formula; symmetry; system; method; remark; result; lab value
BaSrRhGe(11-20); R3m, rhombohedral; thickness t = 8.6 Å; HSE06; -; work function 2.70 eV; -
gittinsite (CaZrSi2O7); -; Si-site Bi (Bi_Si), site fraction 1/6; r2SCAN; -; "net spin moment of the cell 1 μB; largest spin moment on one atom 0.285 μB"; -
AgTeF6; P-31c; Cl substituting for F, 1 in 24; PBEsol; -; density of states within about 0.4 eV of the Fermi level 0.202 states/eV per atom; -
cubic barium stannate; -; Sn-site Ge (Ge_Sn), site fraction 1/8; r2SCAN; -; "lattice constant a 4.105 Å; mean distance from the doped site to its 6 nearest neighbours 1.961 Å; change in volume per atom -1.906 %"; -
ordered Cd0.5Zn0.5Se; R3m, rhombohedral; -; HSE06; -; theoretical smallest direct gap 1.690 eV; Cd0.5Zn0.5Se (alloy, F-43m): band gap 2.1 eV (experimental value quoted from Adachi's 2009 compilation)
Ba8RhPtAg2; P2/m; neutral Rh interstitial, 24-atom cell; PBEsol; -; density of states within about 0.4 eV of the Fermi level 0.614 states/eV per atom; -
BaOsCoO6; P312; -; r2SCAN+rVV10; -; largest spin moment on one atom 0.530 μB; -
NbRh2Cu; P4/mmm, tetragonal; neutral B in an interstitial position (B_i), relative to the pure elements, supercell of 32 atoms; r2SCAN; -; formation energy 1.12 eV; -
ordered Ta0.5Nb0.5Mo(010); Cmm2, orthorhombic; thickness t = 6.9 Å; r2SCAN; -; theoretical band gap 0.00 eV; -
HfSn3S5Se3; Pm, monoclinic; Sn-site Bi (Bi_Sn) (site 2 of 3), site fraction 1/9; rVV10; doubtful: the moment doesn't fit the electron count, so bands are partly filled on this k-mesh; "net spin moment of the cell 0.769 μB; largest spin moment on one atom 0.060 μB"; -
In3GaAl2N6; R3; neutral In vacancy, 24-atom cell; r2SCAN+D3(BJ); -; "net spin moment of the cell 3 μB; largest spin moment on one atom 0.621 μB"; -
Pt3AuZn2; P4/mmm, tetragonal; neutral O in an interstitial position (O_i), periodic cell with 24 atoms; r2SCAN; -; density of states within about 0.4 eV of the Fermi level 0.339 states/eV per atom; -
Y3Sc2AlPN5; P1, triclinic; middle pair; PBEsol; -; interaction energy of the pair (negative for attraction) 0.107 eV; -
CaPd4Ga6; P-6m2, hexagonal; -; r2SCAN+rVV10; doubtful: it includes the strain energy of another functional's geometry; formation energy -0.61 eV per atom; -
molybdenum phosphide; P3m1, trigonal; Mo-site Bi (Bi_Mo), site fraction 1/18; OFR2; doubtful: it includes the strain energy of another functional's geometry; substitution energy 5.70 eV; -
Bi2O2Se; C2/c; (001) surface, 5.7 Å film; r2SCAN; -; ionization energy 6.20 eV; Bi2O2Se (I4/mmm): ionisation energy 5.1 eV (n-type, valence band level)
sodium nickel oxide(100); Pmmn, orthorhombic; thickness t = 5.6 Å; r2SCAN+rVV10; -; ionization energy 4.23 eV; -
Ni2AgCuIn2(11-20); P3m1, trigonal; thickness t = 4.3 Å; PBEsol; -; surface energy 1.06 J/m²; -
FeNi3B2; C2; -; HSE06; -; "density of states within about 0.4 eV of the Fermi level 0.293 states/eV per atom; spin polarisation near the Fermi level -25.63 %; largest spin moment on one atom 2.917 μB"; -
NiAgCu3(11-20); R3m, rhombohedral; thickness t = 5.2 Å; r2SCAN; -; magnetic moment 0.13 μB per atom; -
AgRh3Pt5; Fmm2, orthorhombic; -; HSE06; -; theoretical band gap 0.00 eV; -
TiMoAlC(11-20); P63mc, hexagonal; thickness t = 7.5 Å; r2SCAN; -; surface energy 2.67 J/m²; -
Mg3Ir2Ag; -; (110) slab, about 11 Å thick, orientation given in the ordered crystal's axes, with gold in place of the outermost silver; HSE06; doubtful: the k-mesh, or the interpolation on it, may be too coarse; work function 4.34 eV; -
Hf6MnP2; P-62m; -; LDA; -; "density of states within about 0.4 eV of the Fermi level 0.840 states/eV per atom; largest spin moment on one atom 0.003 μB"; -
SnGe9; Cm; -; HSE06; -; density of states within about 0.4 eV of the Fermi level 0.013 states/eV per atom; -
TiAu4; C2/m, monoclinic; Ti-site Bi (Bi_Ti), site fraction 1/6; r2SCAN+rVV10; -; density of states within about 0.4 eV of the Fermi level 0.528 states/eV per atom; -
Fe2TlSe2; I4/mmm, tetragonal; Fe-site Cu (Cu_Fe), site fraction 1/10; PBEsol; -; substitution energy 0.19 eV; -
Zr7CrN8; R-3m, rhombohedral; neutral Zr-site vacancy (V_Zr) (site 1 of 4), relative to the pure elements, supercell of 48 atoms; PBEsol; -; formation energy 3.58 eV; -
SrAuP; P63/mmc; Ni substituting for Au, 1 in 8; PBEsol; -; theoretical gap between filled and empty levels 0.000 eV; -
Y2Sc4Sn3O2(101); I4/mmm, tetragonal; thickness t = 8.5 Å; PBEsol; -; electron affinity 2.88 eV; -
Co2PdNi; I-4m2, tetragonal; neutral Pd-site vacancy (V_Pd), relative to the pure elements, supercell of 32 atoms; r2SCAN; -; formation energy 1.79 eV; -
Tl2TiO3(100); Pnma, orthorhombic; thickness t = 6.3 Å; PBEsol; -; surface energy 0.31 J/m²; -